Simulation summary

At the vdW-DF-cx level, AsCa2O7V [Cm, #8] shows a calculated smallest direct gap of 3.723 eV. According to DD-r²SCANH, Cl6RuZr [P31m, #157] has a calculated smallest direct gap of 3.985 eV. At the HSE06 level, Cu2SSe3SiZn [Cm, #8] (ε_biax = +0.8% in the (001) plane) shows a calculated smallest direct gap of 1.725 eV, an energy relative to the unstrained structure of 0.738 meV/atom and a mean in-plane stress (negative in compression) of 0.701 GPa. At the vdW-DF-cx level, GaPSSe3 [P1, #1] shows a calculated smallest direct gap of 1.815 eV. At the HSE06 level, HfTiGe2O8 [I-4] (at 4 GPa) shows a calculated smallest direct gap of 4.409 eV. According to HSE06, CdTe5Zn4 [P3m1, #156] has a calculated smallest direct gap of 1.851 eV. According to DD-r²SCANH, wurtzite CdS (under uniaxial strain of +2% in the [0001] direction) has a calculated smallest direct gap of 2.475 eV. As measured, unstrained CdS (P63mc) has a band gap of 2.45 eV (298 K). According to QSGW, rock-salt CsBr [Fm-3m] has a calculated smallest direct gap of 7.696 eV. Experimentally, CsBr (Pm-3m) has a band gap of 7.3 eV. At the HSE06 level, BaMg2P4Sr3 [Cm, #8] shows a calculated smallest direct gap of 2.070 eV. At the HSE06 level, Cu2S3SeSiSr [P1, #1] (+1.6% biaxial strain in (001), no Poisson relaxation) shows a calculated smallest direct gap of 2.680 eV. According to HSE06, N2SeZr2 [P6_3/mmc, #194] (ε_biax = -0.5% in the (0001) plane) has a calculated smallest direct gap of 2.519 eV, an energy relative to the unstrained structure of 0.823 meV/atom and a mean in-plane stress (negative in compression) of -1.759 GPa. At the optB88-vdW level, BaBiCuTe3 [P2_1/m, #11] shows a calculated smallest direct gap of 0.640 eV. At the SOGGA11-X level, rocksalt MgSe [Fm-3m, #225] shows a calculated smallest direct gap of 5.462 eV. When MgSe (zincblende, F-43m) is measured, the band gap is 4.0 eV. According to HSE06, O6SrV2 [C2/m, #12] (ε_biax = +0.8% in the (010) plane) has a calculated smallest direct gap of 4.226 eV. At the DD-r²SCANH level, BeSeTeZn [Pmm2, #25] (+1.5% uniaxial deformation along [001], cell otherwise fixed) shows a calculated smallest direct gap of 2.600 eV. At the HSE06 level, GeSi6Sn [Pm, #6] shows a calculated smallest direct gap of 0.653 eV. According to HSE06, Ag2SrTe2 [P-3m1, #164] (using the CaAg2Te2 cell parameters) has a calculated smallest direct gap of 1.860 eV. At the PBEsol level, Al2AsB3N4 [Imm2, #44] (remark: doubtful: the gap is so narrow that the bands may be crossed or inverted) shows a calculated smallest direct gap of 0.218 eV. At the ωB97X level, AlCu2GaSe4 [I-4, #82] (using the Cu2GaAlS4 cell parameters) shows a calculated smallest direct gap of 7.068 eV. According to DD-r²SCANH, Al2S4Sr [I422, #97] (using the BaAl2S4 cell parameters) has a calculated smallest direct gap of 5.740 eV. According to DD-r²SCANH, AsBiCa2Cs2 [P4mm, #99] has a calculated smallest direct gap of 2.256 eV. At the AM05 level, AlBGa4N6 [R3, #146] shows a calculated smallest direct gap of 2.808 eV. According to SOGGA11-X, AgO2Sr [C2/m, #12] (under uniaxial strain of -1.2% in the [001] direction) has a calculated smallest direct gap of 3.430 eV. According to M06-SX, AlB2GaIn2N6 [P1, #1] has a calculated smallest direct gap of 3.576 eV.